Simulation summary

[PBEsol] YRhZn4 (F-43m): onset of strong absorption (10 per μm) = 1.092 eV, reflectance at 589 nm = 65.91 %, refractive index at 589 nm = 4.391, extinction coefficient at 589 nm = 4.739, refractive index at 193 nm = 1.104, extinction coefficient at 193 nm = 2.034
[r2SCAN+D3(BJ)] HfZrTiS3Se3 (Cm): onset of strong absorption (10 per μm) = 1.385 eV, reflectance at 589 nm = 44.40 %, refractive index at 589 nm = 3.551, extinction coefficient at 589 nm = 2.199, refractive index at 193 nm = 1.822, extinction coefficient at 193 nm = 1.781
[PBEsol] RbAgSiCl6 (P312), at 4 GPa: onset of strong absorption (10 per μm) = 4.958 eV, reflectance at 589 nm = 10.62 %, refractive index at 589 nm = 1.967, extinction coefficient at 589 nm = 0.000, refractive index at 193 nm = 2.219, extinction coefficient at 193 nm = 0.341
[revPBE0] ST12 Ge, (100) plane strained biaxially by +3%: onset of strong absorption (10 per μm) = 1.823 eV, reflectance at 589 nm = 51.50 %, refractive index at 589 nm = 5.994, extinction coefficient at 589 nm = 0.717, refractive index at 193 nm = 1.048, extinction coefficient at 193 nm = 2.916 [experiment: unstrained Ge (diamond, Fd-3m): refractive index = 4 (298 K)]
[TASK] AuTlI4 (C2/m), at 2 GPa: onset of strong absorption (10 per μm) = 1.317 eV, reflectance at 589 nm = 33.55 %, refractive index at 589 nm = 2.043, extinction coefficient at 589 nm = 1.743, refractive index at 193 nm = 2.152, extinction coefficient at 193 nm = 1.535
[HSE06] chalcopyrite MgSiAs2 (I-42d), (100) plane strained biaxially by -1.5%: onset of strong absorption (10 per μm) = 3.034 eV, reflectance at 589 nm = 26.96 %, refractive index at 589 nm = 3.160, extinction coefficient at 589 nm = 0.001, refractive index at 193 nm = 1.909, extinction coefficient at 193 nm = 2.582
[evGW0@r2SCAN] ZnPb3O4 (Amm2): onset of strong absorption (10 per μm) = 2.358 eV, reflectance at 589 nm = 23.64 %, refractive index at 589 nm = 2.862, extinction coefficient at 589 nm = 0.280, refractive index at 193 nm = 2.016, extinction coefficient at 193 nm = 1.348
[PBEsol] MgZnGa2Al2O8 (Imm2), -1.5% biaxial strain in the (001) plane: onset of strong absorption (10 per μm) = 4.688 eV, reflectance at 589 nm = 10.26 %, refractive index at 589 nm = 1.942, extinction coefficient at 589 nm = 0.000, refractive index at 193 nm = 2.106, extinction coefficient at 193 nm = 0.351
[PBEsol] cubic perovskite KNbO3: onset of strong absorption (10 per μm) = 2.390 eV, reflectance at 589 nm = 24.21 %, refractive index at 589 nm = 2.937, extinction coefficient at 589 nm = 0.023, refractive index at 193 nm = 1.819 [experiment: KNbO3 (Amm2): refractive index = 2.33 (at 633 nm)]
[HSE06] Ga2AlN2P (Imm2), (010) plane strained biaxially by +1%: onset of strong absorption (10 per μm) = 3.780 eV, reflectance at 589 nm = 20.66 %, refractive index at 589 nm = 2.667, extinction coefficient at 589 nm = 0.022, refractive index at 193 nm = 2.843, extinction coefficient at 193 nm = 1.845
[TPSS] BaAgAlF6 (P312), at 6 GPa: onset of strong absorption (10 per μm) = 6.863 eV, reflectance at 589 nm = 4.542 %, refractive index at 589 nm = 1.542, extinction coefficient at 589 nm = 0.000, refractive index at 193 nm = 1.777, extinction coefficient at 193 nm = 0.071
[r2SCAN+rVV10] 2H-WSe2 (P63/mmc), +3.38% shear strain between [1-100] and [11-20]: onset of strong absorption (10 per μm) = 1.784 eV, reflectance at 589 nm = 38.70 %, refractive index at 589 nm = 4.240, refractive index at 193 nm = 1.842, extinction coefficient at 193 nm = 2.409 [experiment: unstrained WSe2 (P63/mmc): refractive index = 4.5]
[HSE06] FeSO4 (C2/c): onset of strong absorption (10 per μm) = 4.198 eV, reflectance at 589 nm = 6.249 %, refractive index at 589 nm = 1.667, extinction coefficient at 589 nm = 0.000, refractive index at 193 nm = 1.748, extinction coefficient at 193 nm = 0.000
[HSE06] Yb4As2O (I4/mmm): onset of strong absorption (10 per μm) = 2.760 eV, reflectance at 589 nm = 25.64 %, refractive index at 589 nm = 3.049, extinction coefficient at 589 nm = 0.075, refractive index at 193 nm = 1.724, extinction coefficient at 193 nm = 1.858
[GW (G0W0@r2SCAN)] BiMoN3 (Ama2): onset of strong absorption (10 per μm) = 1.900 eV, reflectance at 589 nm = 36.73 %, refractive index at 589 nm = 3.865, extinction coefficient at 589 nm = 0.876, refractive index at 193 nm = 2.151, extinction coefficient at 193 nm = 1.917
[r2SCAN] YBiCu2Te4 (P2/m): onset of strong absorption (10 per μm) = 1.856 eV, reflectance at 589 nm = 46.31 %, refractive index at 589 nm = 5.089, extinction coefficient at 589 nm = 0.917, refractive index at 193 nm = 1.362, extinction coefficient at 193 nm = 1.847
[r2SCAN+D3(BJ)] Kr (Fm-3m): onset of strong absorption (10 per μm) = 8.714 eV, reflectance at 589 nm = 3.397 %, refractive index at 589 nm = 1.452, extinction coefficient at 589 nm = 0.000, refractive index at 193 nm = 1.564, extinction coefficient at 193 nm = 0.000 [experiment: Kr (solid, Fm-3m): refractive index = 1.367 (at 589 nm, 67 K)]
[rSCAN] ordered CdSe0.5S0.5 (Pmc21): onset of strong absorption (10 per μm) = 3.029 eV, reflectance at 589 nm = 20.12 %, refractive index at 589 nm = 2.598, extinction coefficient at 589 nm = 0.253, refractive index at 193 nm = 2.415, extinction coefficient at 193 nm = 1.423 [experiment: CdSe0.5S0.5 (alloy, P63mc): refractive index = 2.35 (film, transmission)]
[PBEsol] K2CuAgHf2O6 (Amm2): onset of strong absorption (10 per μm) = 3.135 eV, reflectance at 589 nm = 15.08 %, refractive index at 589 nm = 2.269, extinction coefficient at 589 nm = 0.000, refractive index at 193 nm = 1.947, extinction coefficient at 193 nm = 0.694
[PBEsol] Li2BaSiO4 (I-42m), (100) plane strained biaxially by -2%: onset of strong absorption (10 per μm) = 6.027 eV, reflectance at 589 nm = 9.136 %, refractive index at 589 nm = 1.866, extinction coefficient at 589 nm = 0.000, refractive index at 193 nm = 2.400, extinction coefficient at 193 nm = 0.255
[PBEsol] 2H-YCuO2 (P63/mmc), -3% biaxial strain in the (0001) plane: onset of strong absorption (10 per μm) = 2.881 eV, reflectance at 589 nm = 19.04 %, refractive index at 589 nm = 2.549, extinction coefficient at 589 nm = 0.000, refractive index at 193 nm = 1.795, extinction coefficient at 193 nm = 0.773
[HSE06] SrBi2O6 (P-31m), under uniaxial strain of +1% in the [11-20] direction: onset of strong absorption (10 per μm) = 3.444 eV, reflectance at 589 nm = 12.51 %, refractive index at 589 nm = 2.094, extinction coefficient at 589 nm = 0.000, refractive index at 193 nm = 2.001, extinction coefficient at 193 nm = 0.591
[r2SCAN] BeNa2GeS4 (I-4), in the BeAg2GeS4 lattice: onset of strong absorption (10 per μm) = 3.946 eV, reflectance at 589 nm = 15.29 %, refractive index at 589 nm = 2.284, extinction coefficient at 589 nm = 0.000, refractive index at 193 nm = 2.432, extinction coefficient at 193 nm = 1.407
[EV93] Ca3Mg2Cu2P4 (P-3m1): onset of strong absorption (10 per μm) = 2.059 eV, reflectance at 589 nm = 40.38 %, refractive index at 589 nm = 4.404, extinction coefficient at 589 nm = 0.586, refractive index at 193 nm = 1.576, extinction coefficient at 193 nm = 2.275